Simulation summary

* HfNb2N3 (space group #71): r2SCAN+rVV10 density of states within about 0.2 eV of the Fermi level 0.284 states/eV per atom
* ordered W0.75Mo0.25S2 (space group #25): LDA hole mass (harmonic mean over directions) 0.633 m_e
* Cs3CoBr5 (space group #140), (001) plane strained biaxially by -1%: PBE strain normal to the (001) plane 0.972 %
* SnSi4C5 (space group I-4m2), at 15 GPa: HSEsol calculated band gap 1.89 eV
* Al (space group #225): revPBE volume 16.7 Å³ per atom [measured: volume = 16.60 Å³/atom (diffraction)]
* SnSb2Te4, nanosheet, biaxial strain ε∥ = +1%: PBEsol ionization potential 4.95 eV
* WSSe, nanosheet, in-plane uniaxial ε = +2%, ⊥ shortest lattice translation: PBEsol ionization potential 5.41 eV
* NbW (space group #65): PET-OMAD-S (machine-learned potential) formation energy -0.02 eV per atom
* ordered CdSn2S1.5Se1.5 (space group #10), (100) plane strained biaxially by +1%: PET-OMAD-S (machine-learned potential) energy relative to the unstrained cell 1.107 meV/atom, mean in-plane stress, positive in tension 0.747 GPa
* La2FeGaO6 (space group #148): r2SCANh (remark: not the ground state) net magnetic moment 0.50 μB per atom
* thenardite (Na2SO4): PBEsol mean electron effective mass 0.53 electron masses
* hexagonal MoSi2, (0001) plane strained biaxially by +2%: PET-OMat-S (machine-learned potential) lowest optical phonon at the zone centre (negative if imaginary) 175.0 cm⁻¹
* Rb2Te (space group #194): revPBE+D3(BJ) volume 41.7 Å³ per atom
* ordered Zr0.25Hf0.75Si (space group #36), Cmc21-ordered, unlike-pair fraction 40%: MACE-MPA-0 (machine-learned potential) formation energy -0.86 eV per atom
* Pt2CuAl (space group #123), under uniaxial strain of +3% in the [110] direction: PBE volume 14.3 Å³ per atom
* Li2HfWO6 (space group #146): PBE lattice constant a 5.207 Å, lattice constant c 13.94 Å, density 7.186 g/cm³, mean distance to the nearest neighbour 1.966 Å, shortest distance from O to its first shell of neighbours 1.884 Å, longest distance from O to its first shell of neighbours 2.379 Å